First-principles data

marcasite-type RuSb2 [Pnnm] | r2SCAN | energy of formation: -0.29 eV per atom [measured: formation enthalpy = -50.39 kJ/mol (powder, high-temperature direct synthesis calorimetry)]
Sr4CoFeN4 [Cm] | r2SCAN | energy of formation: -0.69 eV per atom
Ba4CaSn3 [I4/mcm, no. 140] | r2SCAN | energy of formation: -0.77 eV per atom
KTlO2 [R-3m, no. 166] | PBEsol | energy of formation: -1.10 eV per atom
CaMgO2 [Fd-3m] | r2SCAN+U | energy of formation: -3.08 eV per atom
Na2CuBe3P3 [Imm2, no. 44] | r2SCAN+rVV10 | energy of formation: -0.41 eV per atom
LiBePO4 [I-4, no. 82] | HSE06 | energy of formation: -2.59 eV per atom
CuNiF6 [P-1] | r2SCAN+U | energy of formation: -1.75 eV per atom
La2CoCu3Si4 [P42/nnm] | r2SCAN | energy of formation: -0.61 eV per atom
ZrTi2Nb [Pmmn, no. 59] | PBE | energy of formation: 0.07 eV per atom
VN2H2 [P-3m1] | r2SCAN | energy of formation: -0.57 eV per atom
CrTcF6 [I4/mmm, no. 139] | r2SCAN+U | energy of formation: -2.56 eV per atom
ZnAl4TcSe8 [P-4, no. 81] | r2SCAN+rVV10 | energy of formation: -0.76 eV per atom
Sc2Co4NiZn3 [R-3m, no. 166] | r2SCAN | energy of formation: -0.13 eV per atom
LiZr3Sb5 [P63/mcm, no. 193] | r2SCAN | energy of formation: -0.54 eV per atom
K2FeScO4 [I-4] | r2SCAN+rVV10 | energy of formation: -2.36 eV per atom
Li7H3O2 [I4/mmm] | r2SCAN | energy of formation: -1.12 eV per atom
Pt2B [P41], no spin | r2SCAN | energy of formation: -0.27 eV per atom
Mg4MnS5 [I4/mmm, no. 139] | r2SCAN | energy of formation: -1.55 eV per atom
Sc2OSe [P4/mmm, no. 123] | PBE | energy of formation: -2.06 eV per atom
NaLi2Zn3P3 [R3m, no. 160] | r2SCAN | energy of formation: -0.56 eV per atom
HgAlCrF5 [Imma] | r2SCAN+U | energy of formation: -2.91 eV per atom
Fe5Si3 [Cmcm, no. 63] | r2SCAN | energy of formation: -0.24 eV per atom [measured: Fe5Si3 (P63/mcm): formation enthalpy = -245 kJ/mol (298 K)]
FeGe2AsO8 [Immm] | r2SCAN+U | energy of formation: -1.68 eV per atom
TcAlB [Cmcm] | r2SCAN | energy of formation: -0.41 eV per atom
Sr2CrZn2As2O2 [I4/mmm, no. 139] | r2SCAN | energy of formation: -1.60 eV per atom
La3Ti2O7 [I4/mmm, no. 139] | r2SCAN | energy of formation: -3.40 eV per atom
KLa(CO3)2 [Pmc21, no. 26] | PBE | energy of formation: -2.16 eV per atom
MnNi2BeP [P4/nmm] | r2SCAN+rVV10 | energy of formation: -0.54 eV per atom
TlYS2 [R-3m, no. 166] | r2SCANh | energy of formation: -1.76 eV per atom
NaMoO3 [Pnma, no. 62] | r2SCAN | energy of formation: -2.19 eV per atom
anti-Th3P4-type La4Sb3 | PBE | energy of formation: -1.14 eV per atom [measured: formation enthalpy = -832.1 kJ/mol (300 K, direct-reaction isoperibol calorimetry)]